Simulation summary

Within PBEsol, PtSrSb (space group P6̄m2) is found to have an a of 4.511 angstrom, a unit-cell parameter c of 4.444 angstrom, a calculated density of 8.577 g/cm³, a mean nearest-neighbor separation of 2.877 angstrom, a shortest Pt nearest-neighbour distance of 2.604 angstrom and a maximum first-shell bond length around platinum of 2.604 angstrom. As measured, it has a = 4.504, c = 4.507 Å (ordered AlB2 type).
Within PBEsol, AgMo (space group Cmmm) (+3% uniaxial strain along [100]) is found to have an a of 3.453 angstrom, a unit-cell parameter b of 3.991 angstrom, a unit-cell parameter c of 4.579 angstrom, a calculated density of 10.73 g/cm³, a mean nearest-neighbor separation of 2.639 angstrom and a shortest Ag nearest-neighbour distance of 2.639 angstrom.
Within PBEsol, orthorhombic nickel monosilicide (space group Pnma) is found to have an a of 5.139 angstrom, a unit-cell parameter b of 3.316 angstrom, a unit-cell parameter c of 5.549 angstrom, a calculated density of 6.096 g/cm³, a mean nearest-neighbor separation of 2.266 angstrom and a shortest Ni nearest-neighbour distance of 2.266 angstrom. Measurements on it find a = 5.18, b = 3.34, c = 5.62 Å (diffraction, on the paper's own axes) and a density of 5.86 g/cm³ (B31 (MnP type)).
Ga2AlN3 (space group P3m1) (+1% biaxial strain in the (0001) plane) was studied in PBEsol, where its a equals 3.183 angstrom, its unit-cell parameter c equals 7.687 angstrom, its calculated density equals 5.131 g/cm³, its mean nearest-neighbor separation equals 1.926 angstrom, its shortest N nearest-neighbour distance equals 1.891 angstrom and its maximum first-shell bond length around nitrogen equals 1.961 angstrom.
Within PBEsol, RbLaZnO3 (space group Imm2) (at 2 GPa) is found to have an a of 3.524 angstrom, a unit-cell parameter b of 4.213 angstrom, a unit-cell parameter c of 12.48 angstrom, a calculated density of 6.055 g/cm³, a mean nearest-neighbor separation of 2.138 angstrom and a ⟨d⟩ from the Zn site to its 4 NNs of 2.043 angstrom.
rutile tin(IV) oxide (+1% biaxial strain in the (001) plane) was studied in PBEsol, where its a equals 4.818 angstrom, its unit-cell parameter c equals 3.191 angstrom, its calculated density equals 6.755 g/cm³, its mean nearest-neighbor separation equals 2.071 angstrom, its shortest O nearest-neighbour distance equals 2.071 angstrom and its maximum first-shell bond length around oxygen equals 2.087 angstrom. As measured, unstrained SnO2 (cassiterite, P42/mnm) has a density of 7 g/cm³ (synthetic). As measured, unstrained SnO2 (rutile, P42/mnm) has a = 4.734, c = 3.185 Å.
AlGaIn₂O₆ (space group R3) (-0.75% uniaxial strain along [1-100]) was studied in PBEsol, where its a equals 5.184 angstrom, its unit-cell parameter c equals 13.62 angstrom, its calculated density equals 6.604 g/cm³, its mean nearest-neighbor separation equals 1.954 angstrom, its shortest Ga nearest-neighbour distance equals 1.941 angstrom and its maximum first-shell bond length around gallium equals 2.103 angstrom.
Ni₅Sc (space group P6/mmm) was studied in PBE, where its a equals 4.747 angstrom, its unit-cell parameter c equals 3.964 angstrom, its calculated density equals 7.263 g/cm³ and its mean nearest-neighbor separation equals 2.447 angstrom. When it is measured, a = 4.69, c = 3.887 Å (diffraction).